First-principles data

Compound & Symmetry & Functional & Remark & Volume [Å³/atom] & experiment \\
\hline
3R-MoSe2 & R3m & rev-vdW-DF2 & - & 20 & - \\
SnMgGeO$_5$ & Amm2 & DFT-PBE & - & 12 & - \\
Al$_2$ScGaO$_6$ & R3 & MACE-MPA-0 (machine-learned potential) & - & 10 & - \\
Ga$_4$SbAs$_3$ & P$\bar{4}$3m & DFT (LDA) & - & 24 & - \\
AlGa$_3$InY$_3$N$_8$ & Pm & DFT (LDA) & - & 14 & - \\
PtSnS$_2$Se$_2$ & C2/m & rev-vdW-DF2 & - & 22 & - \\
L10 NiFe & P4/mmm & MACE-MPA-0 (machine-learned potential) & - & 11 & volume = 11.49 Å³/atom (diffraction) \\
PtCs$_2$ClF$_5$ & I4mm & PET-MAD-S 1.6 (machine-learned potential) & - & 22 & - \\
Zn2SiO4 & Pbam & DFT-PBEsol & - & 9 & Zn2SiO4 (R-3): volume = 12.46 Å³/atom (diffraction) \\
AuIn4 & C2/m & SevenNet-0 (machine-learned potential) & - & 26 & - \\
Pt$_3$PdGe$_2$Si$_2$ & Pm & PET-MAD-S 1.6 (machine-learned potential) & - & 16 & - \\
Sn$_2$Ge$_2$S$_3$Te & Pm & DFT (LDA) & - & 23 & - \\
MgMn6AlGa2As3 & P-6m2 & PET-OMat-S (machine-learned potential) & - & 14 & - \\
beta-tungsten monoboride & Cmcm & DFT-PBE & - & 10 & WB (I41/amd): volume = 10.27 Å³/atom (diffraction) \\
ZrTiSi4 & F222 & DFT-PBEsol & - & 15 & - \\
TiYGe & P4/nmm & PET-OMat-S (machine-learned potential) & - & 21 & volume = 20.85 Å³/atom (diffraction) \\
Mn3ZnCo2Ga2N2 & Fmmm & DFT-PBE & doubtful & 11 & - \\
Al$_2$GaInO$_6$ & R3 & DFT-PBEsol & - & 10 & - \\
Al$_2$AsSb & Cm & revPBE+D3 & - & 26 & - \\
hexagonal diamond (carbon) & - & PET-OMat-S (machine-learned potential) & - & 6 & volume = 5.56 Å³/atom (diffraction) \\
scheelite-type barium tungstate & - & DFT-PBEsol & - & 16 & - \\
MoW$_2$Si$_6$ & Immm & PET-OMat-S (machine-learned potential) & - & 14 & - \\
WC-type tungsten mononitride & - & MACE-MPA-0 (machine-learned potential) & - & 10 & volume = 10.23 Å³/atom (diffraction) \\
HfZrO$_4$ (HZO) & P2$_1$/m & DFT-PBEsol & - & 11 & - \\